Crystal; Space group; experimental value; Theory; Bulk elastic modulus [GPa]
CdI2-type RhTe₂; -; -; r²SCAN; 48
Tl₅V₃O₁₂; Ia-3d; -; r2SCAN+U; 79
MnS; P63/mmc; MnS (Fm-3m): bulk modulus 81 GPa (298 K, isothermal); r2SCAN+U; 80
ZrN; P6₃/mmc; ZrN (Fm-3m): bulk modulus 248 GPa; r2SCAN+rVV10; 263
gamma′-V₂O₅; -; V2O5 (Pmmn): bulk modulus 50 GPa; r2SCAN+U; 30
Mn₃ScO₆; P-1; -; r²SCAN; 167
MoBS₃; P-3m1; -; r2SCAN+rVV10; 58
Al₂WSiON₄; P6₃mc; -; r2SCAN+rVV10; 160
Tb₂Ni₂O₇; Fd-3m; -; r2SCAN+U; 209
NaInGeSe₄; I-4; -; r2SCAN+rVV10; 23
Ca3Y2Te3Se2; R3m; -; r2SCAN+rVV10; 56
MgVSiO₄; P4₁22; -; r2SCAN+U; 196
Ni₄Be₄P; R3m; -; r²SCAN; 180
HfTeO₄; Pca2₁; -; r2SCAN+D4; 85
Na₂GaAlSn₄; P2₁; -; r²SCAN; 42
Bi2NiO6; Pbcn; -; r2SCAN+U; 136